Simulation summary

| Compound | Symmetry | System | Theory | Remark | Result | observed |
|---|---|---|---|---|---|---|
| Ta4ZnGaC2 | P-6m2, No. 187 | - | PET-OMAD-S (machine-learned potential) | - | frequency of the lowest Γ-point optical mode (negative values denote imaginary frequencies) 55.46 1/cm | - |
| RbVN2 | Fd-3m, No. 227 | - | PBEsol | - | frequency of the lowest Γ-point optical mode (negative values denote imaginary frequencies) -104.1 1/cm; birefringence Δn (ne − no) 0.000 | - |
| Fe2Co5Ni3 | P3m1, No. 156 | on the lattice of Ru2Co5Ni3 | r2SCAN | - | mean nearest-neighbor separation 2.490 angstrom; average distance from the Fe site to its 12 nearest neighbors 2.554 angstrom | - |
| CeRuSbO | P4/nmm, No. 129 | - | PBEsol | - | magnetic moment 0.18 μB per atom | - |
| Na2Hg2GeSn | P-6m2, No. 187 | - | r2SCAN+SOC | - | theoretical band gap 0.00 eV | - |
| fct CoPt | - | -2.25% biaxial strain in the (001) plane | OFR2 | - | magnetic moment 1.10 μB per atom | unstrained CoPt (P4/mmm): net moment 1.2 μB/atom |
| In3Ga4NAs6 | Cm, No. 8 | - | r2SCAN | - | mean atomic volume 23.0 Å³/atom | - |
| Ca2Al2Se3Te2 | P-3m1 | - | PET-OMAD-S+D3(BJ) (machine-learned potential) | - | frequency of the lowest Γ-point optical mode (negative values denote imaginary frequencies) 33.13 1/cm | - |
| TlAsH4 | C2 | - | HSE06 | - | average electron effective mass 0.58 mₑ | - |
| MgHg2Be2Te5 | R3m, No. 160 | at 3 GPa | PET-MAD-S 1.6 (machine-learned potential) | - | mean atomic volume 28.0 Å³/atom | - |
| BeZn3TeS3 | R3m, No. 160 | - | r2SCAN0 | - | absorption edge at α = 10 μm⁻¹ 5.029 eV; reflectance R at λ = 589 nm 16.15 %; refractive index at 589 nm 2.344; absorption index k at 589 nm 0.000; refractive index at 193 nm 3.394; absorption index k at 193 nm 1.006 | - |
| Cr5Si | P-3m1, No. 164 | - | MACE-MPA-0 (machine-learned potential) | - | mean atomic volume 11.5 Å³/atom | - |
| TaNbCo2Si4 | P-4m2 | on the lattice of TaNbCo2Al4 | AM05 | - | D(E) averaged from about 0.2 eV below to about 0.2 eV above EF 0.844 states/eV per atom | - |
| PbZnBiH | P3m1, No. 156 | - | PET-OMat-S (machine-learned potential) | without LO-TO splitting | highest Γ-point phonon frequency 1258 1/cm | - |
| W4GaGeC2 | P-6m2, No. 187 | - | r2SCAN | - | mean atomic volume 13.3 Å³/atom | - |
| MgPt2Al | P4/mmm, No. 123 | -0.5% uniaxial strain along [001] | LAK | - | D(E) averaged from about 0.2 eV below to about 0.2 eV above EF 0.270 states/eV per atom; mean Fermi velocity ⟨vF⟩ 7.628 10⁵ m/s | - |
| CTl4Cl6O | R3m, No. 160 | - | TASK | doubtful | average electron effective mass 1.29 mₑ | - |
| Sc5SeP4 | R-3m, No. 166 | - | PBEsol | - | formation energy per atom -1.63 eV atom⁻¹ | - |
| Pt7Pb | Fm-3m | - | PBEsol | - | mean atomic volume 15.9 Å³/atom | - |
| In4GaAsSb4 | Imm2, No. 44 | +1.6% biaxial strain in the (001) plane | r2SCAN | - | mean in-plane stress (negative in compression) 1.003 GPa | - |
| Ti2MnCdC | P4/mmm, No. 123 | - | PBEsol+DMFT | - | maximum dynamically screened moment of a d shell in the paramagnetic state 0.655 Bohr magnetons; max. instantaneous d moment 2.092 Bohr magnetons; quasiparticle mass enhancement 1.440 | - |
| gamma-Si3N4 | Fd-3m, No. 227 | +3% biaxial strain in the (111) plane, other dimensions held | HSE06 | - | theoretical minimum vertical band gap 4.101 eV; median energy of optical excitations 11.52 eV; strain energy 38.22 meV atom⁻¹; mean in-plane stress (negative in compression) 23.64 GPa | unstrained Si3N4 (cubic spinel, Fd-3m): band gap 4.8 eV (powder, soft X-ray absorption and emission spectroscopy) |
| beta-Zn2V2O7 | - | -3% biaxial strain in the (001) plane | HSE06 | - | theoretical band gap 3.77 eV | - |
| CrBiO3 | Pm-3m, No. 221 | - | r2SCAN | not the ground state | D(E) averaged from about 0.2 eV below to about 0.2 eV above EF 0.065 states/eV per atom; spin polarization P close to the Fermi level 83.37 %; largest on-site spin moment 2.445 Bohr magnetons | CrBiO3 (C2/c): ordered moment 2.55 μB (for Cr, by neutron diffraction) |
| Rb2SnClBr5 | I4mm | - | HSE06 | - | theoretical band gap 2.69 eV | - |
| RuNi3 | Pm-3m, No. 221 | - | LDA (VWN) | - | theoretical band gap 0.00 eV | - |
| In5C3N | P6_3mc, No. 186 | +1.5% biaxial strain in the (10-10) plane | vdW-DF2 | - | mean atomic volume 19.2 Å³/atom | - |
| Hf3ZrIn2C2 | P-3m1, No. 164 | P-3m1 order with 17% unlike pairs | BEEF-vdW | - | D(E) averaged from about 0.4 eV below to about 0.4 eV above EF 0.306 states/eV per atom | - |
| Pt4GeSe5 | R-3m, No. 166 | - | r2SCAN+SOC | doubtful | D(E) averaged from about 0.2 eV below to about 0.2 eV above EF 0.464 states/eV per atom | - |
| NaHoO2 | R-3m, No. 166 | - | r2SCAN | - | largest on-site spin moment 3.879 Bohr magnetons | - |
| Ba2Fe2O5 | P4/mmm, No. 123 | spins up-down-up-down | HSE06 | doubtful | energy referenced to the calculation started from parallel spins -223.8 meV per Fe atom | - |
| InGa5AsBi5 | P3m1, No. 156 | on the lattice of InGa5AsSb5 | HSE06 | - | theoretical band gap 0.00 eV | - |